PET-MAD-S 1.6 (machine-learned potential) predicts that Rh2CdSn (Fm-3m, No. 225) (at 7.5 GPa) has an average volume per atom of 15.7 Å3/atom.

When MgTiO3 (R-3) is measured, the volume is 10.26 Å³/atom (diffraction). DFT-LDA predicts that MgTiO3 (Cm) has an average volume per atom of 9.5 Å3/atom.

MACE-MPA-0 (machine-learned potential) predicts that TaCo6Ge6 (P6/mmm) has an average volume per atom of 13.0 Å3/atom.

PET-OMAD-S (machine-learned potential) predicts that TiWN (Cm, No. 8) has an average volume per atom of 11.9 Å3/atom.

Experiment gives unstrained MoP (P-6m2) a volume of 14.35 Å³/atom (diffraction). WC gives MoP (P-6m2) (-1% biaxial strain in the (0001) plane) an average volume per atom of 14.0 Å3/atom.

MACE-MPA-0 (machine-learned potential) gives B3PAsSb (Imm2, No. 44) an average volume per atom of 14.5 Å3/atom.

PBE+D3(BJ) gives CuScPCl (R3m) an average volume per atom of 21.1 Å3/atom.

PET-OMAD-S+D3(BJ) (machine-learned potential) predicts that WMoS4 (C2/m, No. 12) (at 3 GPa) has an average volume per atom of 15.8 Å3/atom.

In experiments on GaSe (P-6m2), the volume is 24.14 Å³/atom (diffraction). r2SCAN+D3(BJ) predicts that 2H epsilon-GaSe has an average volume per atom of 24.5 Å3/atom.

DFT (PBE) gives luzonite Ga3AlAs4 (P-43m) an average volume per atom of 23.9 Å3/atom.

As measured, unstrained CuCl (F-43m) has a volume of 19.90 Å³/atom (diffraction). DFT (PBE) gives zinc-blende CuCl (biaxially strained by -1.5% in the (110) plane) an average volume per atom of 19.7 Å3/atom.

DFT (PBE) gives GeSiO4 (P63, No. 173) (at 12 GPa) an average volume per atom of 14.1 Å3/atom.

DFT (PBEsol) predicts that MoCrC2S2 (P2/m, No. 10) has an average volume per atom of 12.9 Å3/atom.

Experimentally, CrSi (P213) has a volume of 12.33 Å³/atom (diffraction). MACE-MPA-0 (machine-learned potential) predicts that CrSi (Pm-3m, No. 221) has an average volume per atom of 11.9 Å3/atom.

DFT (PBEsol) gives WCo (Pm-3m, No. 221) an average volume per atom of 13.0 Å3/atom.

r2SCAN meta-GGA predicts that Ge13Si (R3m, No. 160) (biaxially strained by +1.5% in the (10-10) plane) has an average volume per atom of 23.1 Å3/atom.